Computed values

crystal, space group, case, theory, remark, result, observed
SnGeSi2O8, P3m1, -, revTPSS, -, electron effective mass 0.57 m₀, -
In₃AlP₄, P-43m, -, PBEsol, -, incompressibility 71 GPa, -
Al2AsSb, P-4m2, -, rSCAN, -, mean atomic volume 26.1 Å^3/atom, -
Co₂PdPt, Pmmm, -, PBE, -, theoretical density 12.99 g/cm³; avg. NN distance rNN 2.650 angstrom; length of lattice vector a 2.680 angstrom; b-axis lattice constant 3.733 angstrom; c-axis lattice parameter 5.361 angstrom; average Co-site bond length (12 nearest neighbors) 2.667 angstrom, -
tin(IV) oxide, P6₂22, -, PBEsol, -, mean atomic volume 22.6 Å^3/atom, SnO2 (P42/mnm): volume = 11.92 Å³/atom (diffraction)
orthorhombic MgGeN2, Pna21, "-2.25% biaxial strain in the (001) plane, other dimensions held", TPSS, -, hole conductivity effective mass (directional harmonic mean) 0.620 m₀, -
PtCoFe, Imm2, -, LAK, -, magnetization M 1.80 Bohr magnetons per atom, -
ZrSiC₂, P6₃mc, -, vdW-DF-cx, -, computed electronic band gap 0.71 eV, -
InSbSe₃, R3m, -, PET-OMAD-S+D3(BJ) (machine-learned potential), -, formation energy -0.37 eV per atom, -
Ru, Im-3m, -, PBEsol, doubtful: the cell is unstable against strain in DFT, single-crystal elastic constant C11 63.08 GPa; single-crystal elastic constant C12 441.1 GPa; single-crystal elastic constant C44 198.2 GPa, -
Hg₆Si₂O₇, C2/m, uniaxial [010] strain of +0.5%, PBEsol, -, hole conductivity effective mass (directional harmonic mean) 0.731 m₀, -
lithium chloride, P6₃/mmc, -, RPBE+D3, -, lowest optical-branch frequency at the BZ center (negative for an imaginary mode) 92.10 1/cm; average ε∞ 2.883; direction-averaged n(0) 1.698; birefringence (ne − no) -0.003, "LiCl (Fm-3m): refractive index = 1.662 (at 589.3 nm, immersion method); LiCl (rocksalt, Fm-3m): electronic permittivity = 2.7 (long-wavelength electronic)"
PbSiC2, P-4m2, -, PBE+D3, -, mean atomic volume 13.9 Å^3/atom, -
PdCoMn₂, P4/mmm, uniaxial [001] strain of +2%, r2SCAN+rVV10, -, magnetization M 2.31 Bohr magnetons per atom, -
CaCl2-type CaBr2, Pnnm, +0.5% uniaxial strain along [010], GLLB-SC, -, computed minimum vertical band gap 8.215 eV, -
TaNbP2, Pmm2, +2% uniaxial strain along [010], PBEsol, -, d_max from Nb to its first coordination shell 2.532 angstrom; mean lateral strain ε_lat -0.629 %, -